GGA-PBE predicts that the neutral point defect V_F (site 4 of 4) in a sheet of BaF₈PbSn₂ (supercell of 24 atoms) has a theoretical widest gap near the Fermi level of 2.640 eV and a theoretical gap between filled and empty levels of 1.081 eV.
GGA-PBE gives the point defect S_N (site 5 of 5) in InN₅Sc₃Y in No. 160 (on 1 of 20 sublattice sites) a theoretical widest gap near the Fermi level of 0.500 eV and a theoretical gap between filled and empty levels of 0.000 eV.
HSE06@PBE predicts that GeRb₂S₃ in No. 12 has a theoretical widest gap near the Fermi level of 3.312 eV and a theoretical gap between filled and empty levels of 3.312 eV.
BLYP gives the point defect Sb_Ge (site 2 of 3) in ordered Ge₁.₅Si₁.₅N₄ in No. 9 (on 1 of 6 sublattice sites) a theoretical widest gap near the Fermi level of 1.243 eV and a theoretical gap between filled and empty levels of 0.162 eV.
GGA-PBEsol gives a neutral Mo-on-W antisite in WMoSe4 in P-6m2 (24-atom cell) a theoretical widest gap near the Fermi level of 0.748 eV and a theoretical gap between filled and empty levels of 0.748 eV. In the lab, Mo0.5W0.5Se2 (monolayer, P63/mmc) shows an optical gap of 1.65 eV (monolayer, 12 K, photoluminescence).
PBE0 gives the neutral point defect V_O (site 5 of 8) in InO₈Sc₃Zn₂ in No. 8 (supercell of 28 atoms) a theoretical widest gap near the Fermi level of 3.139 eV and a theoretical gap between filled and empty levels of 3.139 eV.
GGA-PBE gives V substituting for W (site 2 of 2) in W3MoTe8 in P-6m2 (1 in 9) (remark: doubtful: the moment doesn't fit the electron count, so bands are partly filled on this k-mesh) a theoretical widest gap near the Fermi level of 0.458 eV and a theoretical gap between filled and empty levels of 0.000 eV.
GGA-PBEsol predicts that the point defect Nb_Hf (site 2 of 2) in ordered Hf₀.₇₅Zr₀.₂₅O₂ in No. 38 (on 1 of 6 sublattice sites) has a theoretical widest gap near the Fermi level of 3.399 eV and a theoretical gap between filled and empty levels of 0.000 eV.
r²SCAN gives BGaP₂ in No. 160 (remark: doubtful) a theoretical widest gap near the Fermi level of 0.715 eV and a theoretical gap between filled and empty levels of 0.715 eV.
mBJ gives the neutral point defect Y_Ta in M'-type yttrium orthotantalate (supercell of 24 atoms) a theoretical widest gap near the Fermi level of 2.582 eV and a theoretical gap between filled and empty levels of 2.566 eV. Experimentally, YTaO4 (P2/c) has an optical gap of 5.1 eV (at an unstated temperature, from absorption and luminescence, on a powder).
PBEsol0 gives Sb2SeTe2 in P1 a theoretical widest gap near the Fermi level of 0.971 eV and a theoretical gap between filled and empty levels of 0.971 eV. Experiment gives Sb2SeTe2 (alloy, R-3m) a band gap of 0.38 eV (4.2 K, infrared transmission).
r²SCAN predicts that the neutral point defect P_Al (4-fold site) in Al₂NP in No. 160 (supercell of 28 atoms) has a theoretical widest gap near the Fermi level of 0.261 eV and a theoretical gap between filled and empty levels of 0.000 eV.